Calculated properties

[HSE06] La6In2NF [Fm-3m]: D(E) averaged from about 0.4 eV below to about 0.4 eV above EF = 0.524 states/eV per atom
[HSE06] HfTi2SiO8 [P2], neutral Ti vacancy (site 2 of 2), 24-atom cell, from the pure elements (remark: doubtful: it includes the strain energy of another functional's geometry): ΔEf = 15.89 eV
[HSE06] ScTl2BiS4 [P2/m], Se substituting for S (6-fold site), 1 in 16 (remark: doubtful: it includes the strain energy of another functional's geometry): substitution energy = 0.10 eV
[PET-MAD-S 1.6 (machine-learned potential)] Ba2MgS2I2 [I4/mmm], (100) surface, 12.4 Å film: specific surface energy = 0.50 J m-2
[r2SCAN+SOC] tetragonal PdZn₃ [I4/mmm, #139], (100) facet, 5.5 Å film (remark: doubtful: it includes the strain energy of another functional's geometry): specific surface energy = 1.42 J m-2
[mBEEF] tetragonal FePd₉Ag₂ [P4/mmm, #123], Ag-site In (InAg), 1 in 4: D(E) averaged from about 0.4 eV below to about 0.4 eV above EF = 0.793 states/eV per atom, near-EF spin polarization = -26.42 %, total spin magnetic moment of the cell = 10.98 μB, largest single-site spin moment (m_max) = 3.531 μB
[r²SCAN] tetragonal Ti₃Si₂ [P4/mbm, #127], neutral vacancy on the Ti sublattice (VTi) (6-fold site), 30-atom cell: avg. 1NN radial relaxation around the defect (+ outward, − inward) = -0.079 Å, maximum atomic displacement in the host lattice = 0.139 Å
[PBEsol] monoclinic SnSi₂N₄ [P2₁/m, #11]: theoretical density = 4.442 g/cm3, mean NN distance = 1.772 Å, cell length a = 7.966 Å, lattice parameter b = 3.057 Å, lattice constant c = 8.106 Å, ∠(a, c) of the conventional cell = 119.0 deg
[PBEsol] tetragonal Mg₄RhNi [P4/mmm, #123], (110) facet, 6.6 Å film: E_vac − EF = 3.96 eV
[HSE06] MoReS₄, freestanding sheet (remark: doubtful): calculated widest band gap in the vicinity of the Fermi level = 1.012 eV
[r²SCAN] zinc-blende GaSb [F-43m, #216], Ga-site Ta (TaGa), 6.25% Ta: cell length a = 6.152 Å, average bond length at the dopant site (4 nearest neighbors) = 2.725 Å, per-atom volume change ΔV/V0 = 0.979 %
[r2SCAN+rVV10] trigonal Pt₄S₃Te₅ [P3m1, #156], Te-site Br (BrTe) (site 2 of 5), 1 in 20: substitution energy = 0.38 eV
[r²SCAN] orthorhombic LiFeO₃ [Pnna, #52], (100) facet, 4.8 Å film (remark: not the ground state): specific surface energy = 1.19 J m-2
[r²SCAN] rhombohedral MnHfF₆ [R-3, #148]: largest single-site spin moment (m_max) = 4.450 μB
[HSE06] SrTaNO2 [I4cm], Y substituting for Sr, 1 in 8: calculated widest band gap in the vicinity of the Fermi level = 2.484 eV, calculated E_LUMO − E_HOMO = 0.000 eV; vs experimental value: undoped SrTaNO2 (alloy, I4/mcm): band gap 2.11 eV
[PET-OMat-S (machine-learned potential)] monoclinic Cd₈Se₃Te₅ [Cm, #8], Cd-site Mn (MnCd) (site 5 of 5), 1 in 16: substitution energy = 0.57 eV